First-principles data

When WZ aluminium arsenide (-3% biaxial strain in the (0001) plane) is calculated with GGA-PBEsol, the lowest zone-centre optic mode frequency (negative when imaginary) is 63.27 1/cm, the mean electronic dielectric constant ε∞ is 9.453 and the directionally averaged long-wavelength refractive index is 3.075. Experimentally, unstrained AlAs (F-43m) has an electronic permittivity of 8.16. Experimentally, unstrained AlAs (sphalerite, F-43m) has a refractive index of 3.2 (at 540 nm).

When Cs₂LiInCl₆ (cesium lithium indium chloride) (R3̄m, #166) is calculated with r²SCAN, the lattice parameter along the a axis is 7.336 Å, the lattice parameter c is 36.29 Å, the density ρ is 3.536 g/cm³, the ⟨dNN⟩ is 2.762 Å, the shortest center-to-vertex distance in the In coordination polyhedron is 2.525 Å and the longest center-to-vertex distance in the In coordination polyhedron is 2.533 Å. In experiments on it, a = 7.318, c = 36.24 Å (diffraction).

We ran GGA-PBEsol on intermetallic MnCoPdNi (Pmmm, #47) and found that its lowest zone-centre optic mode frequency (negative when imaginary) is 156.3 1/cm.

We ran GGA-PBE on ordered ZnS₀.₈₇₅Se₀.₁₂₅ (P3m1, #156) (+0.75% biaxial strain in the (0001) plane) and found that its mean atomic volume is 20.8 A^3/atom.

When SnVGe₂ (tin vanadium germanide) (Pmm2, #25) is calculated with GGA-PBE, the DOS near EF (about ±0.2 eV) is 0.646 states/eV per atom.

We ran PBE0@PBE on ordered CsCl₀.₆Br₀.₄ (Cmmm, #65) and found that its calculated direct band gap is 6.844 eV.

We ran GGA-PBE on Ba2TiSnO6 (Fm-3m) (+2.25% biaxial strain in the (110) plane) and found that its εs is 57.1.

When CsCl-type CoFe is calculated with GGA-PBEsol, the DOS near EF (about ±0.2 eV) is 0.759 states/eV per atom, the average Fermi velocity is 3.705 10⁵ m/s, the spin polarization near the Fermi level is -59.28 %, the modulus of rigidity (Hill average) is 98.51 GPa, the Young's modulus E in the Hill approximation is 256.3 GPa and the second-order elastic constant C11 is 289.6 GPa.

When ordered Cs₀.₂₅K₀.₇₅Cl (R3̄m, #166) (-2.4% uniaxial strain along [11-20]) is calculated with PBE+D3(BJ), the electron effective mass m* is 0.44 m0.

When B₄N₃P (Amm2, #38) is calculated with r2SCAN+rVV10, the mean atomic volume is 10.5 A^3/atom.

When intermetallic PrCuAl₃ (I4mm, #107) (+2.25% shear strain between [110] and [001]) is calculated with GGA-PBEsol, the ⟨dNN⟩ is 2.536 Å, the shortest center-to-vertex distance in the Pr coordination polyhedron is 3.091 Å and the longest center-to-vertex distance in the Pr coordination polyhedron is 3.415 Å.

When AuAg (P4/mmm) is calculated with LDA, the DOS near EF (about ±0.2 eV) is 0.279 states/eV per atom and the average Fermi velocity is 12.26 10⁵ m/s.

We ran PET-MAD-S 1.6 (machine-learned potential) on ditantalum pentoxide (Pmmn, #59) (-2% biaxial strain in the (100) plane) and found that its mean atomic volume is 13.4 A^3/atom. Experimentally, unstrained Ta2O5 (Pmmm) has a volume of 12.73 Å³/atom (diffraction).

When Ti₃Nb₂N₅ (titanium niobium nitride) (Immm, #71) (-1% biaxial strain in the (001) plane) is calculated with PET-MAD-S 1.6 (machine-learned potential), the mean atomic volume is 9.9 A^3/atom.

We ran GGA-PBE on Hf3ZrO8 (P-42m) (+1% uniaxial strain along [001], other dimensions held) and found that its strain energy per atom is 0.757 meV atom⁻¹ and its longitudinal stress in uniaxial tension (+) or compression (−) is 2.552 GPa.

When intermetallic FeCo₂Sn₃ (Cmmm, #65) is calculated with MACE-MPA-0 (machine-learned potential), the mean atomic volume is 17.2 A^3/atom.

When ordered Si₀.₅Ge₀.₅ (Imm2, #44) (-0.5% biaxial strain in the (001) plane) is calculated with GFN1-xTB (tight binding), the strain energy per atom is 0.458 meV atom⁻¹ and the average of the two in-plane principal stresses (tension taken as positive) is -0.602 GPa.

When barium dihydride (Fm3̄m, #225) is calculated with PBE0@PBE, the calculated band gap is 2.84 eV.

We ran GGA-PBE on lanthanum yttriate (P3m1, #156) and found that its lattice parameter along the a axis is 3.812 Å, its lattice parameter c is 6.049 Å, its density ρ is 6.017 g/cm³ and its ⟨dNN⟩ is 2.329 Å.

We ran GGA-PBE on ZnSnO3 (R3c) (+0.75% uniaxial strain along [0001]) and found that its mean atomic volume is 11.8 A^3/atom.

When KScSn₂O₆ (potassium scandium tin oxide) (Amm2, #38) is calculated with r²SCAN, the direction-averaged hole mass mh (harmonic mean) is 1.581 m0.

When InGaAlN3 (Cm) is calculated with r2SCAN+rVV10, the electron effective mass m* is 0.17 m0.

We ran MACE-MPA-0 (machine-learned potential) on ordered Sc₀.₂₅In₀.₂₅Al₀.₅N (I4̄, #82) (+2% biaxial strain in the (001) plane, other dimensions held) and found that its strain energy per atom is 9.914 meV atom⁻¹ and its average of the two in-plane principal stresses (tension taken as positive) is 5.919 GPa.

We ran r2SCAN+rVV10 on ordered Sr₀.₅Ca₀.₅ZrO₃ (Imm2, #44) and found that its electron effective mass m* is 0.73 m0.